crystal & symmetry & case & theory & result & measured \\
\hline
Sc4TiCo5 intermetallic & P4/mmm, #123 & - & DFT-r2SCAN & magnetic moment per atom 0.17 μ_B/atom & - \\
barium gold fluoride (BaAu2F8) & I-4, #82 & - & DFT-r2SCAN & ρ_calc 6.31 g/cm^3; energy above the lowest-energy combination of other phases -126 meV/atom; energy of cohesion 3.55 eV per atom & - \\
Bi3SbTe6 & P2_1/m, #11 & - & DFT-HSE06 & theoretical smallest direct band-gap energy Eg,dir 1.00 eV; theoretical band gap with SOC 0.51 eV & - \\
magnesium rhodium gallium germanide (Mg2Rh4GaGe) & P4/mmm, #123 & (112)-oriented surface & DFT-r2SCAN & DFT-r2SCAN adsorption energy of atomic hydrogen -0.80 eV & - \\
TiGaAl2 intermetallic & I4/mmm, #139 & (101)-oriented surface & DFT-r2SCAN & E_vac − EF 4.52 eV & - \\
C3KN3O4 & P2_1/m, #11 & - & DFT-HSE06 & theoretical Eg 4.16 eV & - \\
MnCo4Ga5 intermetallic & P4/mmm, #123 & - & DFT-r2SCAN & incompressibility 154 GPa & - \\
barium gallium selenide (BaGa4Se7) & Pc, #7 & - & DFT-HSE06 & theoretical Eg 2.57 eV & band gap 2.91 eV (80 K) \\